DFT results

Formula & Symmetry & Case & measured & Method & Remark & Result \\
\hline
GaAl$_4$N$_5$ & I$\bar{4}$ & at 2.5 GPa & - & RS-DDH & - & theoretical minimum direct band gap 5.368 eV \\
TlInTe$_2$ & I$\bar{4}$m2 & - & - & HSE06 & - & theoretical minimum direct band gap 1.369 eV \\
Li$_2$Al$_2$SSe$_3$ & C2 & - & - & HSE06 & - & theoretical minimum direct band gap 4.056 eV \\
PbGeO$_4$ & I4$_1$md & - & - & r2SCAN & - & theoretical minimum direct band gap 0.368 eV \\
NaAlTe$_2$ & P$\bar{4}$m2 & - & - & PBEsol+D3(BJ) & - & theoretical minimum direct band gap 1.308 eV \\
RbScO2 & P63/mmc & +1% uniaxial strain along [1-100] & - & CAM-B3LYP & - & theoretical minimum direct band gap 8.735 eV; elastic strain energy 0.934 meV per atom; σ (uniaxial, tension positive) 2.027 GPa \\
InGeS$_3$ & C2/m & -3% biaxial strain in the (001) plane & - & HSE06+D3(BJ) & - & theoretical minimum direct band gap 2.357 eV \\
Cs$_3$SO$_4$F & P$\bar{4}$3m & - & - & PBEsol+D4 & - & theoretical minimum direct band gap 4.678 eV \\
orthorhombic ZnAs & - & - & - & PBEsol & - & theoretical minimum direct band gap 0.659 eV \\
TlGaAlP$_3$ & P3m1 & on the lattice of InGaAlP3 & - & HSE06 & - & theoretical minimum direct band gap 1.449 eV \\
MgS & P4$_2$/mnm & on the lattice of MgSe & - & HSE06 & - & theoretical minimum direct band gap 3.842 eV \\
Mg$_3$SSe$_2$ & Immm & - & - & HSE06 & - & theoretical minimum direct band gap 2.898 eV \\
LiSr2AgO4 & P4/mmm & -3% uniaxial strain along [001] & - & PBEsol & - & theoretical minimum direct band gap 0.733 eV \\
tetragonal YNbO4 & I41/a & - & YNbO4 (C2/c): optical gap = 4.4 eV (luminescence excitation spectrum) & HSE12s & - & theoretical minimum direct band gap 5.894 eV \\
KAu$_2$PSe$_4$ & I222 & - & - & GW (G₀W₀@r2SCAN) & - & theoretical minimum direct band gap 2.503 eV \\
TiNiGe & F$\bar{4}$3m & on the lattice of TiNiSn & - & PBEsol & - & theoretical minimum direct band gap 1.261 eV \\
Ga$_3$AlPAs$_3$ & Pmm2 & -1.5% uniaxial strain along [010] & - & HSE06 & - & theoretical minimum direct band gap 1.904 eV \\
NaCaIrH$_6$ & F$\bar{4}$3m & - & - & DSH & - & theoretical minimum direct band gap 6.457 eV \\
AgCuHgSnS4 & I-4 & +0.5% biaxial strain in the (100) plane & - & r2SCAN+D3(BJ) & doubtful: the gap is so narrow that the bands may be crossed or inverted & theoretical minimum direct band gap 0.034 eV \\
CsInO2 & R-3m & - & - & M06-HF & - & theoretical minimum direct band gap 10.89 eV \\
In$_6$WO$_{12}$ & R$\bar{3}$ & +1.5% biaxial strain in the (0001) plane & - & HSE06 & - & theoretical minimum direct band gap 3.661 eV \\
wurtzite BeO & - & +0.75% biaxial strain in the (11-20) plane & unstrained BeO (wurtzite, P63mc): band gap = 10.6 eV & HSE06 & - & theoretical minimum direct band gap 9.391 eV \\
InP & P4$_2$/mnm & - & InP (F-43m): band gap = 1.35 eV (300 K) & HSEsol & - & theoretical minimum direct band gap 1.392 eV \\
K2InH5 & P4/mmm & - & - & WC & - & theoretical minimum direct band gap 1.500 eV \\
Rb3BAs2 & C2/c & at 1.5 GPa & - & LDA & - & theoretical minimum direct band gap 1.634 eV \\
InGa$_3$P$_4$ & Amm2 & - & - & HSE06 & - & theoretical minimum direct band gap 1.978 eV \\
NaLiBe$_2$Sb$_2$ & P$\bar{3}$m1 & - & - & GW (G₀W₀@HSE06) & - & theoretical minimum direct band gap 2.415 eV \\
GaAl$_3$Sb$_3$As & Pmm2 & +1.5% biaxial strain in the (100) plane & - & r2SCAN & - & theoretical minimum direct band gap 0.803 eV \\
chalcopyrite CuBS$_2$ & - & +0.75% biaxial strain in the (100) plane & unstrained CuBS2 (I-42d): band gap = 3.61 eV (powder, UV-Vis diffuse reflectance) & r2SCAN & - & theoretical minimum direct band gap 2.001 eV \\
BaPbF$_6$ & R$\bar{3}$m & - & - & r2SCAN+rVV10 & - & theoretical minimum direct band gap 3.856 eV \\
WS$_2$ & P6$_3$/mmc & on the lattice of WSe2 & unstrained WS2 (P63/mmc): smallest direct gap = 1.98 eV (300 K, A exciton transition energy, exciton binding not added) & rVV10 & - & theoretical minimum direct band gap 1.297 eV \\
RbLiTeO$_4$ & I$\bar{4}$ & - & - & HSE06 & - & theoretical minimum direct band gap 4.942 eV \\